Computed values

We ran PET-OMat-S (machine-learned potential) on CoCu3 [C2/m] and found that its formation energy per atom is 0.1 eV per atom.
When CaNaAsO₄ [No. 62] (+3% (001) biaxial strain) is calculated with DFT-PBE, the V/N is 15 Å3/atom. As measured, unstrained CaNaAsO4 (Pnma) has a volume of 14.32 Å³/atom (173 K, diffraction).
When In4GaSb5 [Cm] (-2.4% biaxial strain in the (001) plane) is calculated with DFT-PBE, the a-axis length is 14.99 Å, the unit-cell parameter b is 4.535 Å, the unit cell dimension c is 11.38 Å, the density is 5.529 g/cm^3, the average nearest-neighbour interatomic distance is 2.773 Å and the minimum distance from In to its nearest neighbors is 2.825 Å.
We ran r2SCAN+D3(BJ) on ordered TiSi₀.₅Ge₀.₅ [No. 11] (+1% (001) biaxial strain) and found that its density of states N(E) averaged over approximately EF ± 0.4 eV is 0.419 states/eV per atom.
When SrFeSnBi [I4/mmm] is calculated with MACE-MPA-0 (machine-learned potential), the formation energy per atom is -0.1 eV per atom.
We ran DFT (LDA) on CoFeB₂ [No. 11] and found that its total magnetic moment per atom is 0.3 μB per atom.
When In5ScN6 [Cm] is calculated with DFT-PBE, the average Sc-site bond length (4 nearest neighbors) is 2.122 Å.
We ran mBJ on Na6AsPO8 [P23] (at 5 GPa) and found that its computed electronic band gap is 7.4 eV.
When W3Nb [Pm-3m] is calculated with DFT-PBE, the density is 15.78 g/cm^3, the average nearest-neighbour interatomic distance is 2.884 Å, the a-axis length is 4.078 Å and the average Nb-site bond length (12 nearest neighbors) is 2.884 Å.
We ran DFT-r2SCAN on ordered Sn₀.₂₅Ge₀.₇₅O₂ [No. 3] (uniaxially strained by -1% along [001]) and found that its V/N is 10 Å3/atom.
We ran rev-vdW-DF2 on Mo₂TiWTe₈ [No. 8] and found that its minimum distance from W to its nearest neighbors is 2.741 Å and its longest W bond length in the first coordination shell is 2.743 Å.
We ran PET-MAD-S 1.6 (machine-learned potential) on ordered Si₀.₈₇₅Ge₀.₁₂₅ [No. 215] (-2.4% (001) biaxial strain) and found that its strain energy is 11.02 meV per atom and its half-trace of the in-plane stress tensor (compression negative) is -3.730 GPa.
We ran DFT-PBEsol on O3-NaCoO2 [R-3m] (+1% uniaxial strain along [1-100]) (remark: doubtful) and found that its average high-frequency dielectric constant is 8.258 and its directionally averaged long-wavelength refractive index is 2.874.
We ran r2SCAN+D3(BJ) on ReMoS₂Se₂ [No. 187] (uniaxially strained by -0.5% along [11̄00]) and found that its density of states N(E) averaged over approximately EF ± 0.2 eV is 0.369 states/eV per atom.
When Ga₂CdSiO₆ [No. 187] is calculated with SevenNet-l3i5 (machine-learned potential), the formation energy per atom is -1.5 eV per atom.
When ZnSnN2 [R3m] is calculated with PBE+D3(BJ), the softest optical mode frequency at q = 0 (negative if unstable) is 90.17 cm-1.
We ran DFT-PBEsol on macedonite (lead(II) titanate) (+1% (001) biaxial strain) and found that its strain energy is 1.301 meV per atom and its half-trace of the in-plane stress tensor (compression negative) is 1.674 GPa.
When Ge2SiC [P3m1] (at 12 GPa) is calculated with DFT-PBE (remark: doubtful), the density of states N(E) averaged over approximately EF ± 0.2 eV is 0.270 states/eV per atom.
When ordered In₀.₅Al₀.₅P₀.₅As₀.₅ [No. 25] is calculated with DFT-PBE, the formation energy per atom is -0.4 eV per atom.
We ran DFT-r2SCAN on RhIr2 [P-3m1] and found that its density of states N(E) averaged over approximately EF ± 0.2 eV is 0.999 states/eV per atom and its mean carrier speed at the Fermi energy is 6.260 10⁵ m/s.
When VTa₂CrO₈ [No. 65] is calculated with PBE+U, the V/N is 11 Å3/atom.
When sphalerite-type cadmium(II) selenide (+0.75% (111) biaxial strain) is calculated with DFT-PBEsol (remark: without LO-TO splitting), the top zone-centre optical mode is 166 cm-1. In experiments on unstrained CdSe (zincblende, F-43m), the zone-centre TO phonon is 169 cm⁻¹ (300 K).
We ran MACE-MPA-0 (machine-learned potential) on Ni₂Pd₂Rh₃ [No. 160] and found that its bulk modulus is 211 GPa.
We ran DFT-r2SCAN on VTa₃Se₁₀ [No. 38] and found that its density is 5.116 g/cm^3, its average nearest-neighbour interatomic distance is 2.361 Å, its a-axis length is 8.680 Å, its unit-cell parameter b is 8.726 Å, its unit cell dimension c is 11.86 Å and its mean first-shell distance at the Se site is 2.460 Å.